crystal  space group  system  functional  computed electronic band gap [eV]  experiment
(110)-oriented In<sub>2</sub>AlAs<sub>3</sub> surface  Cmc2<sub>1</sub>  d<sub>slab</sub> = 12.4 Å  optB88-vdW  1.03  -
titanium orthosilicate  I4<sub>1</sub>/a  -  HSE06  4.12  -
(001)-oriented Fe<sub>3</sub>Si<sub>4</sub> surface  C2/m  d<sub>slab</sub> = 8.9 Å  r2SCAN  0.00  -
Ag<sub>2</sub>SbTe<sub>2</sub>Se  Cmc2<sub>1</sub>  -  TM  0.00  -
(101)-oriented Mg<sub>2</sub>Au<sub>3</sub>Bi surface  P4/mmm  d<sub>slab</sub> = 15.8 Å  HSE06  0.00  -
WMoS<sub>4</sub>  Cmm2  -  HSEsol  1.47  WMoS4 (alloy, P63/mmc): band gap = 1.4 eV (photoluminescence at ambient conditions)
(10-10)-oriented HfCu<sub>2</sub>Al surface  P6<sub>3</sub>/mmc  d<sub>slab</sub> = 10.8 Å  r2SCAN  0.00  -
Mo<sub>5</sub>Se<sub>8</sub>Te<sub>2</sub>  Cm  2D sheet, 1L nanosheet  r2SCAN+D3(BJ)  1.47  -
WMoRu6  P-3m1  (10-11) surface, 8.3 Å film  HSEsol  0.00  -
black P  Cmce  -  LDA  0.00  band gap = 0.3 eV (A17)
(110)-oriented NbNi<sub>2</sub>Al surface  P4/mmm  d<sub>slab</sub> = 5.9 Å  PBEsol+DMFT  0.00  bulk NbNi2Al (Heusler, Fm-3m): band gap = 0 eV (a metal, no gap)
BaSrSbI  R3m  -  HSE06  1.75  -
Sr2Ni6Sn  C2/m  -  HSE06  0.00  -
(110)-oriented gallium orthoarsenate surface  C222<sub>1</sub>  d<sub>slab</sub> = 10.0 Å  HSE12s  5.28  -
(010)-oriented Pd<sub>3</sub>NiZn<sub>2</sub> surface  Cmmm  d<sub>slab</sub> = 6.3 Å  PBEsol  0.00  -
Li2ScSbS4  P2/m  -  HSE06  1.87  -